Simulation summary

We ran DFT-HSE06 on tetragonal Mn4 Ti5 W1 (space group P4/mmm) (remark: without LO-TO splitting) and found that its top optical phonon is 351 cm-1. We ran DFT (LDA) on tetragonal Mn3 Nb1 Ti2 (space group P4/mmm) and found that its volume is 13 Å³/atom. We ran rMS-RPBEl on tetragonal Fe1 O1 (space group I4/mmm) (remark: not the ground state) and found that its net moment is 0.0 μB/atom. We ran DFT-PBEsol on monoclinic Mg2 S1 Se4 Te1 Zn4 (space group Cm) and found that its lattice constant a is 7.064 Å, its lattice constant b is 12.25 Å, its lattice constant c is 7.061 Å, its density is 4.534 g/cm³, its mean distance to the nearest neighbour is 2.433 Å and its β of the conventional cell is 109.6 °. In experiments on C4H10 (P21/c), a = 5.708, b = 5.174, c = 7.87 Å (65 K, neutron powder diffraction, on the paper's own axes). When n-butane (C$_{4}$H$_{10}$) is calculated with HSE06+D3, the lattice constant a is 5.618 Å, the density is 0.895 g/cm³, the mean distance to the nearest neighbour is 1.093 Å, the β of the conventional cell is 105.4 °, the shortest distance from C to its first shell of neighbours is 1.091 Å and the longest distance from C to its first shell of neighbours is 1.096 Å. We ran DFT (LDA) on Ca2CoPt3 (space group C2/m) and found that its density of states within about 0.4 eV of the Fermi level is 0.826 states/eV per atom and its largest spin moment on one atom is 1.032 μB. When tetragonal Ge1 Hf1 O4 (space group I4$_{1}$/a) (under +2.25% shear between [110] and [001]) is calculated with DFT-HSE06, the calculated band gap is 6.3 eV. When trigonal S6 Sn5 Te4 (space group P3m1) ((0001) in-plane biaxial strain of +1.6%) is calculated with HSE06+D3(BJ), the density of states within about 0.4 eV of the Fermi level is 0.120 states/eV per atom. We ran DFT-r2SCAN on tetragonal Cr2 Fe1 Ga1 N1 (space group P4/mmm) (ε$_{biax}$ = +2.4% in the (001) plane, all other strains zero) and found that its net moment is 1.7 μB/atom. When rhombohedral Cd1 Pb4 Se2 Te3 (space group R3m) is calculated with DFT-r2SCAN, the energy of formation is -0.4 eV/atom. When orthorhombic Cd3 Mg1 O4 (space group Pmmm) ((001) in-plane biaxial strain of +1.5%) is calculated with DFT-PBEsol, the calculated band gap is 0.0 eV. When monoclinic Pt3 Se4 Te2 (space group Cm) (at 4.5 GPa) is calculated with rev-vdW-DF2, the volume is 21 Å³/atom. We ran DFT-r2SCAN on trigonal Cl6 Cs1 Ta1 Tl1 (space group P3m1) ((0001) in-plane biaxial strain of +1.5%) and found that its volume is 30 Å³/atom. We ran DD-r²SCANH on tetragonal Mo1 O5 Sr2 (space group I4mm) (at the lattice parameters of Ba$_{2}$MoO$_{5}$) and found that its calculated band gap is 6.4 eV. When orthorhombic Co3 Fe1 Ni1 (space group Pmm2) is calculated with DFT-r2SCAN (remark: not the ground state), the calculated band gap is 0.0 eV. We ran DFT-PBEsol on orthorhombic Ca1 Se3 Sr2 (space group Cmcm) (under +2.25% shear between [001] and [010]) and found that its hole mass (harmonic mean over directions) is 0.334 m_e, its energy relative to the unstrained cell is 1.096 meV/atom and its shear stress is 0.546 GPa. We ran DFT-PBEsol on tetragonal Al1 Pd5 (space group P4/mmm) and found that its volume is 14 Å³/atom. We ran MACE-MPA-0 (machine-learned potential) on rhombohedral C1 Hf1 N4 V4 (space group R3m) and found that its shear modulus (Hill average) is 108.8 GPa, its Young's modulus (Hill average) is 285.2 GPa, its elastic constant C11 is 371.4 GPa, its elastic constant C12 is 160.3 GPa, its elastic constant C13 is 192.2 GPa and its elastic constant C33 is 446.6 GPa. We ran DFT-PBEsol on HfTi3C2N2 (space group Pmmm) (+0.5% biaxial strain in the (001) plane) and found that its volume is 10 Å³/atom. In the lab, Fe1 Sn2 (C16 (CuAl2 type), I4/mcm) shows an ordered moment of 1.64 μB (for Fe, 5 K). When orthorhombic Fe1 Sn2 (space group Fddd) is calculated with SCAN+rVV10, the density of states within about 0.4 eV of the Fermi level is 0.501 states/eV per atom, the spin polarisation near the Fermi level is -22.72 % and the largest spin moment on one atom is 2.615 μB. When monoclinic Au1 C1 N1 O1 (space group Pm) (at the lattice parameters of AgNCO) is calculated with DFT-HSE06, the onset of strong absorption (10 per μm) is 1.772 eV, the reflectance at 589 nm is 29.85 %, the refractive index at 589 nm is 3.187, the extinction coefficient at 589 nm is 0.801, the refractive index at 193 nm is 1.857 and the extinction coefficient at 193 nm is 1.868. When tetragonal In5 Ni1 (space group P4/mmm) is calculated with DFT-r2SCAN, the density is 7.763 g/cm³, the mean distance to the nearest neighbour is 2.924 Å, the lattice constant a is 3.130 Å, the lattice constant c is 13.81 Å and the shortest distance from Ni to another atom is 2.718 Å. When trigonal Nb1 Re2 S4 Se2 (space group P3m1) is calculated with vdW-DF3-opt2 (remark: doubtful: it includes the strain energy of another functional's geometry), the energy of formation is -0.5 eV/atom. We ran DFT-r2SCAN on Cs2LaYO4 (space group P2/m) and found that its energy of formation is -2.9 eV/atom. When rhombohedral Br2 Sr1 (space group R$\bar{3}$m) is calculated with r²SCAN+D3(BJ), the calculated band gap is 5.0 eV. We ran r²SCANh on rhombohedral Cl6 Pd1 Ra1 (space group R$\bar{3}$m) and found that its volume is 26 Å³/atom. We ran r²SCAN+SOC on tetragonal F6 Mg1 Zr1 (space group P4/mmm) and found that its energy of formation is -3.7 eV/atom. We ran DFT-r2SCAN on tetragonal Au3 Pd1 (space group I4/mmm) (at the lattice parameters of Au$_{3}$Cu) (remark: doubtful) and found that its mean Fermi velocity is 10.08 10⁵ m/s. We ran DFT-PBEsol on tetragonal As2 Ca2 Cs1 K1 (space group P4mm) and found that its elastic constant C13 is 15.79 GPa, its elastic constant C33 is 36.27 GPa, its elastic constant C44 is 3.70 GPa, its median energy of the optical transitions is 3.646 eV, its Poisson's ratio (Hill average) is 0.324 and its longitudinal speed of sound in a polycrystal is 3.281 km/s. When CdZn3SnO6 (space group R3m) is calculated with BEEF-vdW, the energy of formation is -1.4 eV/atom. When W2Ru4IrPt (space group C2) (C2 order) is calculated with DFT-PBEsol, the density of states within about 0.4 eV of the Fermi level is 0.552 states/eV per atom and the energy relative to the Amm2 order is -2.545 meV/atom. We ran DFT-HSE06 on Ca2CuInO3S (space group P4/nmm) (on the lattice of Sr2CuInO3S) and found that its calculated smallest direct gap is 1.290 eV and its median energy of the optical transitions is 7.507 eV.